First-principles data

[r²SCAN] Cu1 N2 P1 (I4̄2d), under biaxial strain of +0.8% in the (100) plane: volume = 9.6 Å³/atom
[HSE] In2 Li2 S1 Te3 (C2): calculated smallest direct gap = 2.263 eV
[r2SCAN+rVV10] H2Zn2O3 (P-3m1): calculated band gap = 2.25 eV
[HISS] N3 W2 Zr2 (C2/m): density of states within about 0.2 eV of the Fermi level = 0.170 states/eV per atom
[DD-RSH-CAM] vacancy-ordered double perovskite rubidium chloroplatinate, under biaxial strain of -0.5% in the (001) plane: calculated band gap = 4.91 eV
[rVV10] LiTaO₃ (lithium metatantalate) (P4/mbm): calculated band gap = 2.43 eV; vs experiment: LiTaO3 (R3c): optical gap 4.64 eV (single crystal, optical absorption)
[PET-MAD-S 1.6+D3(BJ) (machine-learned potential)] C₁₆H₄Br₄N₄ (P1̄), under biaxial strain of +3.6% in the (100) plane: volume = 14.2 Å³/atom
[GGA-PBEsol] C1 Cr5 Ge3 (P6₃/mcm), uniaxial strain ε = -1.2% along [0001]: lattice constant a = 7.026 Å, lattice constant c = 4.848 Å, density = 7.849 g/cm³, mean distance to the nearest neighbour = 2.239 Å, shortest distance from C to its first shell of neighbours = 1.982 Å, longest distance from C to its first shell of neighbours = 1.982 Å
[HSEsol] Y4SnPTe2 (P2/m), P2/m order with 46% unlike pairs: density of states within about 0.4 eV of the Fermi level = 0.267 states/eV per atom
[PET-OMAD-S (machine-learned potential)] Sn2Ge13Si (P3m1), +3.6% shear strain between [0001] and [11-20]: energy relative to the unstrained cell = 2.841 meV/atom, shear stress = 1.044 GPa
[AM05] Co4ZnAl3 (P4/mmm), on the lattice of Co4ZnGa3: density of states within about 0.2 eV of the Fermi level = 0.340 states/eV per atom
[GGA-PBEsol] Pb4 S3 Se3 Sn2 (Cm): bulk modulus = 50 GPa
[GGA-PBEsol] Al3 Ru4 W1 (I4/mmm): bulk modulus = 252 GPa
[r²SCAN] Ag1 Hg1 I1 S1 (Pmma), (001) in-plane biaxial strain of +2.4%, no out-of-plane cell relaxation (remark: doubtful): hole mass (harmonic mean over directions) = 1.545 m_e
[r²SCAN] Ga1 Hg2 Na1 S4 (I4̄2m), under biaxial strain of +1.5% in the (001) plane: hole mass (harmonic mean over directions) = 0.395 m_e, energy relative to the unstrained cell = 1.256 meV/atom, mean in-plane stress, positive in tension = 0.513 GPa
[HSE06+BSE] F6 In1 Sb1 (R3̄), cell parameters taken from InAsF₆: binding energy of the lowest direct exciton = 1.190 eV, energy of the lowest bright exciton = 3.289 eV, refractive index at 589 nm with excitons = 1.896